DFT results

| Formula | Space group | Case | Method | Remark | Result | measured |
|---|---|---|---|---|---|---|
| CuFeMg2Sb2 | Pnma | - | PBE | - | maximum local spin moment 2.150 μ_B | - |
| Cd3Te4Zn | Cmmm | - | PET-MAD-S 1.6 (machine-learned potential) | - | atomic volume 27.5 A^3/atom | - |
| CuAu-type copper indium sulfide | - | under 2 GPa pressure | LDA | doubtful | stiffness matrix element C44 34.61 GPa; ν (Hill average) 0.369; vL (polycrystal) 4.971 km s⁻¹; polycrystalline shear wave velocity 2.267 km s⁻¹; θD from the mean sound velocity 280.9 K | CuInS2 (chalcopyrite, I-42d) at ambient pressure: Debye temperature = 264 K |
| vacancy-ordered double perovskite cesium hexaiodostannate(IV) | - | +1.5% biaxial (001) strain at constant perpendicular cell length | PET-MAD-S 1.6 (machine-learned potential) | - | strain energy Es 1.280 meV per atom; mean in-plane stress (negative in compression) 0.308 GPa | - |
| AgLiP2S6 | C2 | -1% biaxial strain parallel to (010) | PBEsol | doubtful | directionally averaged hole effective mass (harmonic mean) 0.942 m₀ | - |
| ilmenite sodium bismuthate(V) | - | - | PBEsol | - | atomic volume 14.5 A^3/atom | volume = 14.30 Å³/atom (diffraction) |
| Cl6NbTi | Fm-3m | cell parameters taken from ZrNbCl6 | PBEsol | - | average distance from each atom to its closest neighbor 2.438 Å; average distance from the Ti site to its 6 nearest neighbors 2.437 Å | - |
| AgAlSSe | Cc | +0.75% biaxial strain parallel to (010) | PBE | - | me* 0.17 m₀ | - |
| HfLi2S6W | R3 | - | PBE | - | atomic volume 19.6 A^3/atom | - |
| CdSe2Zn | P3m1 | under 6 GPa pressure | r2SCAN | without LO-TO splitting | highest optical phonon frequency at Γ 240 cm-1 | - |
| cotunnite (lead dichloride) | Pnma | +0.8% axial strain in the [100] direction | PBEsol | - | largest Cl–ligand distance in the first coordination shell 3.080 Å; average transverse strain -0.229 % | - |
| AlO3Y | P3m1 | +2% biaxial strain parallel to (0001) | HSE06@PBE | - | theoretical band gap Eg 4.46 eV | - |
| S3SeSnV | P2_1/m | -1.5% axial strain in the [001] direction | PBE+D3(BJ) | - | theoretical band gap Eg 0.00 eV | - |
| alpha-sodium hydroxide | - | +4.5% biaxial strain parallel to (001) | r2SCAN | - | out-of-plane strain ε⊥ for the (001) orientation -1.372 % | - |
| PbFCl-type ClFSr | - | -2.4% biaxial strain parallel to (001) | r2SCAN | - | me* 0.53 m₀ | - |
| CuMo2Rh2 | I4mm | - | PBEsol | - | electronic density of states near the Fermi level (within about 0.2 eV) 0.798 states/eV per atom | - |
| MgS5Zn4 | R3m | - | PET-OMAD-S+D3(BJ) (machine-learned potential) | - | atomic volume 19.3 A^3/atom | - |
| O4TiV | Cmmm | -2% axial strain in the [001] direction | PBE | - | atomic volume 10.3 A^3/atom | - |
| α-SnCN2H5I3 | Amm2 | +3% axial strain along [010] at fixed cross-section | r2SCAN | - | average distance from each atom to its closest neighbor 1.692 Å; min. Sn–1NN distance 2.964 Å; largest Sn–ligand distance in the first coordination shell 3.905 Å | - |
| AlGa3O6 | R3 | cell parameters taken from Sc3AlO6 | PBEsol | - | theoretical Eg (direct) 2.214 eV | Al0.5Ga1.5O3 (alloy, monoclinic beta, C2/m): band gap = 5.15 eV (film, XPS energy loss onset) |
| Ga5InN6 | Cm | +1% biaxial strain parallel to (001) | HSE06@PBE | - | theoretical band gap Eg 2.15 eV | - |
| NiO3Sc | R3 | - | PET-OMat-S (machine-learned potential) | - | atomic volume 10.9 A^3/atom | - |
| O6RuTiV2 | R3 | - | PBEsol | - | net magnetic moment μ 0.40 μ_B/atom | - |
| strontium lanthanum gallate | I4mm | -0.5% biaxial strain parallel to (100) | PBEsol | - | lattice parameter c 12.43 Å; ρ 6.532 g/cm^3; average distance from each atom to its closest neighbor 2.096 Å; min. O–1NN distance 1.916 Å; largest O–ligand distance in the first coordination shell 2.395 Å; out-of-plane strain ε⊥ for the (100) orientation 0.411 % | unstrained SrLaGaO4 (K2NiF4 type, I4/mmm): density = 6.388 g/cm³ |
| Bi2FeO6Sc | R3 | -0.5% biaxial strain parallel to (0001) | PBE | - | net magnetic moment μ 0.50 μ_B/atom | - |
| TiO2 | P3221 | +2.4% biaxial strain in the (0001) plane, other dimensions held | PET-OMAD-S (machine-learned potential) | - | strain energy Es 10.79 meV per atom; mean in-plane stress (negative in compression) 3.633 GPa | - |
| As3In4P | P-4m2 | - | PBE+D3(BJ) | - | ΔEf -0.19 eV/atom | - |
| rock-salt lead(II) selenide | - | - | vdW-DF-cx | - | B0 54 GPa | bulk modulus = 47.9 GPa (rock salt, 298 K, high-pressure neutron powder diffraction) |
| lithium hydrogen sulfide | Ama2 | - | r2SCAN | without LO-TO splitting | highest optical phonon frequency at Γ 2660 cm-1 | - |
| B2 cobalt aluminide | - | - | optB86b-vdW | - | electronic density of states near the Fermi level (within about 0.2 eV) 0.418 states/eV per atom; avg. Fermi velocity vF 2.949 10⁵ m/s | - |
| MoN7Ti4V2 | R3m | - | r2SCAN | doubtful: it includes the strain energy of another functional's geometry | ΔEf -1.48 eV/atom | - |
| NbO8TaV2 | C2/m | -1.5% biaxial strain parallel to (100) | LDA | - | a 9.466 Å; b 5.788 Å; lattice parameter c 4.573 Å; ρ 6.678 g/cm^3; average distance from each atom to its closest neighbor 1.946 Å; min. O–1NN distance 1.935 Å | - |